First-principles data

TiMoS4 [P-6m2, no. 187] by PBE+D3(BJ) -> a-axis length 3.219 Å, c-axis lattice parameter 11.85 Å, crystallographic density Dx 4.248 g/cm^3, average nearest-neighbor distance 2.410 Å
Sn3Ge3N8 [Pm, no. 6], +0.75% biaxial strain in the (100) plane by PBE -> a-axis length 8.472 Å, lattice parameter b 3.309 Å, c-axis lattice parameter 8.601 Å, crystallographic density Dx 5.436 g/cm^3, average nearest-neighbor distance 1.917 Å, minimum first-shell distance around Sn 2.003 Å
Ge5Si [P3m1], +2% biaxial strain in the (0001) plane by PBEsol -> a-axis length 4.071 Å, c-axis lattice parameter 9.677 Å, crystallographic density Dx 4.679 g/cm^3, average nearest-neighbor distance 2.447 Å, minimum first-shell distance around Si 2.410 Å, longest Si–X distance (X = first-shell neighbor) 2.464 Å
PbAl2ZrO6 [I-42m, no. 121], at 5 GPa by PBEsol -> a-axis length 5.167 Å, c-axis lattice parameter 7.545 Å, crystallographic density Dx 7.393 g/cm^3, average nearest-neighbor distance 1.981 Å, ⟨d⟩ from the Pb site to its 20 NNs 2.867 Å
Hf5C3Sn2 [C2/m, no. 12], at 3 GPa by LDA -> a-axis length 5.646 Å, lattice parameter b 3.261 Å, c-axis lattice parameter 16.81 Å, crystallographic density Dx 12.59 g/cm^3, average nearest-neighbor distance 2.381 Å, ⟨d⟩ from the Sn site to its 6 NNs 2.995 Å
cubic SrF2 by PBEsol -> a-axis length 5.764 Å, crystallographic density Dx 4.356 g/cm^3, average nearest-neighbor distance 2.496 Å; vs observed: a = 5.8 Å, density 4.18 g/cm³ (CaF2 type)
WP [P-6m2] by PBE -> a-axis length 3.247 Å, c-axis lattice parameter 3.213 Å, crystallographic density Dx 12.16 g/cm^3, average nearest-neighbor distance 2.469 Å, minimum first-shell distance around W 2.469 Å, longest W–X distance (X = first-shell neighbor) 2.469 Å; vs observed: WP (MnP-type, Pnma): density 12.3 g/cm³
Sn4AsF4Cl [Cm, no. 8], at 4.5 GPa by rev-vdW-DF2 -> a-axis length 8.914 Å, lattice parameter b 7.319 Å, c-axis lattice parameter 5.645 Å, crystallographic density Dx 5.965 g/cm^3, average nearest-neighbor distance 2.328 Å, minimum first-shell distance around As 2.716 Å
LaAsP2 [C2/m, no. 12] by PBEsol -> a-axis length 9.082 Å, lattice parameter b 7.291 Å, c-axis lattice parameter 5.385 Å, crystallographic density Dx 5.559 g/cm^3, average nearest-neighbor distance 2.491 Å, lattice angle β of the conventional cell 112.4 deg
CdGeN2 [R3m, no. 160], -1% biaxial strain in the (0001) plane by PBE -> a-axis length 3.316 Å, c-axis lattice parameter 17.51 Å, crystallographic density Dx 6.365 g/cm^3, average nearest-neighbor distance 1.940 Å, minimum first-shell distance around N 1.767 Å, longest N–X distance (X = first-shell neighbor) 2.306 Å
SrRuO3 [Pnma], +1.2% biaxial strain in the (100) plane by r2SCAN -> a-axis length 5.455 Å, lattice parameter b 7.945 Å, c-axis lattice parameter 5.634 Å, crystallographic density Dx 6.439 g/cm^3, average nearest-neighbor distance 2.090 Å, minimum first-shell distance around Ru 1.983 Å; vs observed: SrRuO3 (orthorhombic GdFeO3-type perovskite, Pnma): a = 5.53, b = 5.57, c = 7.85 Å (300 K, Pbnm setting, on the paper's own axes); unstrained SrRuO3 (orthorhombic, Pnma): density 6.484 g/cm³
TiWAl4 [Amm2, no. 38] by PBEsol -> a-axis length 4.023 Å, lattice parameter b 3.819 Å, c-axis lattice parameter 11.86 Å, crystallographic density Dx 6.192 g/cm^3, average nearest-neighbor distance 2.671 Å, minimum first-shell distance around Ti 2.699 Å